| formula | symmetry | case | functional | remark | result | measured |
|---|---|---|---|---|---|---|
| NaMgF3 (sodium magnesium fluoride) | Pnma, orthorhombic | biaxially strained by +2.25% in the (001) plane | PET-OMat-S+D3(BJ) (machine-learned potential) | - | mean atomic volume 12 Å^3/atom | unstrained NaMgF3 (Pnma): volume 11.15 Å³/atom (25 K, diffraction) |
| alpha-Hf | - | +1.5% (10-10) biaxial strain, out-of-plane dimension fixed | PET-OMAD-S (machine-learned potential) | - | strain energy E_s 6.597 meV/atom; mean in-plane stress σ_∥ (positive = tensile) 3.183 GPa | - |
| ordered PbMgS1.75Se0.25 | Cm, monoclinic | biaxially strained by +0.5% in the (100) plane | PBEsol | - | maximum first-shell Mg–neighbour separation r_max 2.638 Å; out-of-plane strain ε_⊥ for the (100) orientation -0.511 % | - |
| CuAu2Sb2 | I4/mmm | - | PBEsol | - | theoretical bandgap energy 0.0 eV | - |
| intermetallic Au2In | P6_3/mmc, hexagonal | 5 GPa | PBE+D3(BJ) | - | density of electronic states g(E) within roughly 0.2 eV on either side of the Fermi level 0.241 states/eV per atom | - |
| Al3P2As | P3m1 | - | r2SCAN | - | mean atomic volume 21 Å^3/atom | - |
| NaBiS2 | R-3m | - | r2SCAN | without LO-TO splitting | ω_max(Γ) 258 cm-1 | - |
| ordered Ta0.5Nb0.5VO5 | Pm, monoclinic | biaxially strained by +0.5% in the (100) plane | PBE | doubtful | harmonic average of the effective mass of holes over crystal directions 3.880 m_0 | - |
| ordered Mg0.25Cd0.25Zn0.5O | Amm2, orthorhombic | - | PBE | - | average electron effective mass 0.18 m_0 | - |
| ordered Al0.5Ga0.5As | Pmn2_1, orthorhombic | - | PET-OMat-S (machine-learned potential) | - | mean atomic volume 24 Å^3/atom | - |
| Cr2OSe | R-3m | - | PBEsol | - | heat of formation -0.5 eV atom⁻¹ | - |
| Hf3Si3N8 | Imm2, orthorhombic | - | PET-OMAD-S+D3(BJ) (machine-learned potential) | - | heat of formation -1.3 eV atom⁻¹ | - |
| intermetallic PtAl3 | P4/mmm, tetragonal | - | PBEsol | - | density of electronic states g(E) within roughly 0.2 eV on either side of the Fermi level 0.329 states/eV per atom; average v_F 8.420 10⁵ m/s | - |
| CdSb-type ZnSb | - | +2% axial strain along [100] at fixed cross-section | MACE-MPA-0+D3(BJ) (machine-learned potential) | without LO-TO splitting | ω_max(Γ) 195 cm-1 | unstrained ZnSb (orthorhombic, Pbca): highest zone-centre phonon 195 cm⁻¹ (single crystal, infrared reflectivity) |
| ordered Sr0.5Ca0.5RuO3 | I-42m, tetragonal | biaxially strained by +1% in the (001) plane | PBEsol | - | density of electronic states g(E) within roughly 0.2 eV on either side of the Fermi level 0.764 states/eV per atom; spin polarization near the Fermi level -21.80 %; maximum site-projected spin moment 0.569 μ_B; strain energy E_s 1.398 meV/atom; mean in-plane stress σ_∥ (positive = tensile) 0.019 GPa | - |
| BeGeAs2 | P3m1, trigonal | - | PBEsol | - | mean atomic volume 20 Å^3/atom | - |
| Be3Zn3S4Se2 | Cm, monoclinic | +0.5% axial strain in the [001] direction | GLLB-SC | - | theoretical min. direct gap 4.456 eV | - |
| MgZn2O3 (magnesium zinc oxide) | P3m1, trigonal | biaxially strained by -2.4% in the (0001) plane | PBEsol | - | average electron effective mass 0.23 m_0 | - |
| epsilon-TaN | P-62m, hexagonal | - | PBE | - | unit-cell parameter a 5.231 Å; c lattice constant 2.924 Å; theoretical density 14.02 g/cc; average nearest-neighbor distance 2.094 Å | a = 5.191, c = 2.906 Å (ε, hexagonal), density 14.1 g/cm³ (hexagonal, directly measured, not X-ray density) |
| WAsBr | P-6m2, hexagonal | 1.5 GPa | optB88-vdW | - | density of electronic states g(E) within roughly 0.2 eV on either side of the Fermi level 0.742 states/eV per atom | - |
| MoOS | P4/nmm, tetragonal | - | PBE | - | density of electronic states g(E) within roughly 0.2 eV on either side of the Fermi level 0.528 states/eV per atom | - |
| MnPS3 | C2/m, monoclinic | biaxially strained by -0.8% in the (001) plane | LDA | - | theoretical min. direct gap 0.917 eV | unstrained MnPS3 (C2/m): optical gap 2.94 eV (with localised transitions between d levels at lower energies, at 5 K) |
| FeCoNi2 | Pmm2 | +1% uniaxial strain along [001] | MEAM (force field) | - | mean atomic volume 11 Å^3/atom | - |
| Sr2CrTeO6 | P-1, triclinic | - | r2SCAN | - | maximum site-projected spin moment 3.510 μ_B | - |
| Ba3SrTa2O9 | P63/mmc | - | r2SCAN | - | heat of formation -3.3 eV atom⁻¹ | - |
| Ga2AlN3 (gallium aluminum nitride) | P3m1, trigonal | +1.5% axial strain in the [11-20] direction | PW91 | - | harmonic average of the effective mass of holes over crystal directions 0.467 m_0; strain energy E_s 2.176 meV/atom; uniaxial stress σ (positive in tension) 3.936 GPa | - |
| In4Al2P3Sb3 | Cm, monoclinic | biaxially strained by +3% in the (001) plane | PBEsol | - | strain energy E_s 16.60 meV/atom; mean in-plane stress σ_∥ (positive = tensile) 3.113 GPa | - |
| Mg2Co3Ni3C2 (magnesium cobalt nickel carbide) | Pmmm, orthorhombic | - | PET-OMat-S (machine-learned potential) | without LO-TO splitting | ω_max(Γ) 694 cm-1 | - |
| 3C-SiC | F-43m | -3% biaxial strain in the (001) plane | PBE | - | theoretical density 3.305 g/cc; average nearest-neighbor distance 1.871 Å; minimum distance from C to its nearest neighbors 1.871 Å; maximum first-shell C–neighbour separation r_max 1.871 Å; out-of-plane strain ε_⊥ for the (001) orientation 1.930 % | unstrained SiC (cubic, F-43m): density 3.2 g/cm³ (298 K) |
| ZrWC2 | P-6m2 | - | PET-OMat-S (machine-learned potential) | - | Hill shear modulus 136.4 GPa; Hill-averaged Young's modulus 349.6 GPa; elastic stiffness constant C11 475.5 GPa; elastic stiffness constant C12 160.8 GPa; elastic stiffness constant C13 168.7 GPa; elastic stiffness constant C33 458.2 GPa | - |
| Cd2GaTaAs4 (cadmium gallium tantalum arsenide) | Pmm2, orthorhombic | - | r2SCAN | - | mean atomic volume 26 Å^3/atom | - |
| ordered ScIn0.5Ga0.5O3 | P-3m1, trigonal | +2% (0001) biaxial strain, out-of-plane dimension fixed | PBEsol | - | average nearest-neighbor distance 2.088 Å; minimum distance from Ga to its nearest neighbors 2.175 Å; maximum first-shell Ga–neighbour separation r_max 2.175 Å | - |